* Cu6AuAl intermetallic (space group P-6m2, no. 187): GGA-PBEsol resistivity at 300 K 5 μΩ cm
* ordered Mg0.4Zn0.2Cd0.4O (space group Imm2, no. 44): HISS volume 13 Å³ per atom
* TaFe2Rh intermetallic (space group I4/mmm, no. 139), constrained to the CrFe2Rh lattice: MACE-MPA-0 (machine-learned potential) lowest optical phonon at the zone centre (negative if imaginary) 136.3 cm⁻¹
* 1T-NbSe2, -0.75% uniaxial deformation along [1-100]: r²SCAN+D3(BJ) (remark: without LO-TO splitting) highest zone-center phonon frequency 312 cm⁻¹
* ordered In0.25Ga0.5Al0.25P (space group I-42m, no. 121): HSE06 calculated band gap 2.3 eV
* L12 Pt3Ag (space group Pm-3m, no. 221): GGA-PBEsol volume 15 Å³ per atom [measured: volume = 14.83 Å³/atom (diffraction)]
* CuS2 (copper sulfide) (space group Pnnm, no. 58): r²SCAN electron-phonon coupling constant λ 0.420, electrons' mean free path at 300 K 6.053 nm [measured: CuS2 (Pa-3): electron–phonon coupling constant = 0.47 (by McMillan's formula, from Tc and the Debye temperature)]
* Hg2GeO4 (space group Fddd): GGA-PBEsol (remark: without LO-TO splitting) highest zone-center phonon frequency 753 cm⁻¹
* Ti4N (space group Pm-3m), on the lattice of Zr4N: LDA net magnetic moment 0.0 μB per atom
* β-MoGe2 (space group I4/mmm): PET-OMat-S (machine-learned potential) volume 15 Å³ per atom [measured: MoGe2 (Pnma): volume = 15.65 Å³/atom (diffraction)]
* MgZrN2 (magnesium zirconium nitride) (space group I41/amd, no. 141): revM11 calculated smallest direct gap 6.639 eV
* Au4Se4Br3F (space group P1, no. 1): PET-MAD-S 1.6 (machine-learned potential) volume 29 Å³ per atom